Calculated properties

HfZr4C4 (space group I4/m) | a learned potential, quasi-harmonic to first order, on a structure that the potential relaxed and DFT didn't | average linear thermal expansion coefficient at 300 K (machine-learning potential) 5.1 ×10⁻⁶ K⁻¹ | mean αL (ML potential, 300–1000 K) 6.0 ×10⁻⁶ K⁻¹ | Grüneisen parameter γ at 300 K (MLIP) 1.32 | αV KT (300 K, ML potential) 2.95 MPa/K | a-axis CTE at 300 K (MLIP) 5.0 ×10⁻⁶ K⁻¹ | αb (300 K, MLIP) 5.0 ×10⁻⁶ K⁻¹
FeNiS4 (space group P2_1/c) | DFT-r2SCAN | magnetic moment 0.00 μB per atom
BaS3 (barium trisulfide) (space group P-42_1m) | G0W0 from r²SCAN, with spin-orbit coupling where it matters, averaged at 300 K, over all directions | average hole effective mass (G0W0) 1.717 mₑ
Zr6Cu7Zn16 (space group Fm-3m) | r²SCAN, from the optical spectrum | plasma frequency of the conduction electrons 2.46 eV
Heusler MnPd2Ge | r²SCAN, for the best-conducting or the mean polarisation (remark: above a zero of ε1 at 2.32 eV that is too damped to count) | energy of the first plasmon for the polarisation of highest conductivity or averaged over polarisations 13.33 eV
Sc2GeSe (space group R-3m) | isotropic Eliashberg theory in r²SCAN | superconducting critical temperature Tc from the isotropic Eliashberg equations 0.0 K
Sr3Ba3Sb2N2 (space group P6_3/mmc) | HSE06, with r²SCAN's spin-orbit correction | computed energy gap of the photodiode's absorbing layer 1.29 eV
Pd2BaLi4(201) surface (space group P4_2/mnm) | DFT-r2SCAN | workfunction 2.76 eV
Mg2PN3 (space group Cmc2_1) | AMSET without the carriers' screening of phonons (r²SCAN's bands fitted to HSE06's, with spin-orbit coupling) | POP share of the total hole scattering rate at 900 K (pure crystal) 84 % | ratio of the maximum p-type power factor along the best axis to the worst-axis power factor at the same carrier concentration (AMSET, 900 K) 2.6 | peak thermoelectric power factor (PF) for holes along the most favorable axis calculated with AMSET at 900 K 9.0 μW/(cm K²) | electrical conductivity σ computed with AMSET for 10¹⁹ cm⁻³ hole doping at 900 K 4 S/cm | AMSET-calculated mobility at 900 K for a hole concentration of 10¹⁹ cm⁻³ 2 cm²/Vs
chalcopyrite copper gallium ditelluride (space group I-42d), temperature: 300 | Boltzmann equation in the hybrid HSE06 | average κL at 300 K (HSE06, BTE) 9.92 W/m-K | phonon thermal conductivity κph in the direction where it is lowest, from the Boltzmann equation with HSE06 at 300 K 9.73 W/m-K | highest-to-lowest directional ratio of lattice thermal conductivity κl at 300 K obtained by solving the BTE with HSE06 1.06 | average phonon linewidth-to-frequency ratio at 300 K from the Boltzmann transport equation with HSE06 1.08 % [experiment: thermal conductivity 5.5 W/(m K) (polycrystal, 97% dense, 300 K, absolute steady-state method)]
GeSeS (space group P2_1/c) | HSE06, with r²SCAN's spin-orbit correction | computed energy gap of the photodiode's absorbing layer 2.59 eV
Bi4La2O9 (space group C2) | DFT-HSE06 | ΔHf -1.91 eV atom⁻¹